Computed values

Q: What does HSE06 give for monoclinic ordered Mg0.5Hg0.5S (Cm)?
A: The theoretical band-gap energy is 1.94 eV.

Task: estimate the HSE12s result for triclinic Cs2 H2 S4 Th1 (P-1).
Answer: theoretical band-gap energy 3.56 eV

Q: What does HSE06 give for the (100) surface of Au4Cu4In (I4/m) (16.1 Å film)?
A: The theoretical band-gap energy is 0.00 eV.

Task: estimate the r²SCAN result for the (100) surface plane of tetragonal Ag8 As1 (I4/mmm) (13.0 Å film).
Answer: theoretical band-gap energy 0.00 eV

Task: estimate the HSE12s result for a (10-10) film of Fe6Co5Ni (about 10 Å thick ({211} on the underlying cubic axes), with Ru for the outermost Fe).
Answer: theoretical band-gap energy 0.00 eV

Task: estimate the PBE0 result for Li2AlGaTeSe3 (P1).
Answer: theoretical band-gap energy 3.82 eV

Q: What does HSE06 give for the (110) surface plane of monoclinic wolframite ScNbO4 (7.3 Å film)?
A: The theoretical band-gap energy is 4.61 eV.
In the lab, bulk ScNbO4 (monoclinic wolframite-type, P2/c) shows a band gap of 4.8 eV (powder, UV-vis diffuse reflectance).

Q: What does GW (G0W0 from PBEsol) give for the (100) surface plane of tetragonal K1 Na2 O4 V1 (I-42m) (8.6 Å film)?
A: The theoretical band-gap energy is 6.35 eV.

Task: estimate the PBEsol result for Heusler NbCo2Al (Fm-3m).
Answer: theoretical band-gap energy 0.00 eV

Q: What does r²SCAN give for tetragonal B1 C1 Co1 La1 (P4/nmm)?
A: The theoretical band-gap energy is 0.00 eV.

Task: estimate the HSE06 result for a (0001)-oriented slab of Ag1 Pd2 Sc4 (about 15 Å thick (on the ordered crystal's own axes)).
Answer: theoretical band-gap energy 0.00 eV

Q: What does HSEsol give for the (110) surface plane of tetragonal Ca1 Hf4 Zn5 (P4/mmm) (9.4 Å film)?
A: The theoretical band-gap energy is 0.00 eV.